Simulation summary

Calculations on BaGaH4F in R3 with HSE06 yield a theoretical direct gap Eg^dir of 6.12 eV.
With HSE06, we obtain for Bi2WSiO8 in I-4 a theoretical direct gap Eg^dir of 3.34 eV.
With HSE06, we obtain for LiAgTe in P63mc a theoretical direct gap Eg^dir of 1.17 eV.
With HSE06, we obtain for CaMoO3F2 in Cc a theoretical direct gap Eg^dir of 4.26 eV.
With HSE06, we obtain for CsAgBr2 in Cmcm a theoretical direct gap Eg^dir of 3.78 eV.
Calculations on CaSnTeO6 in P312 with HSE06 yield a theoretical direct gap Eg^dir of 4.95 eV and a mass per unit volume of 5.24 g/cm³.
In the lab, MnSe (F-43m) shows a band gap of 3.4 eV (film). Calculations on alpha-manganese selenide with HSE06 yield a theoretical direct gap Eg^dir of 3.06 eV.
With HSE06, we obtain for Hg3SnF6 in P-1 a theoretical direct gap Eg^dir of 3.18 eV.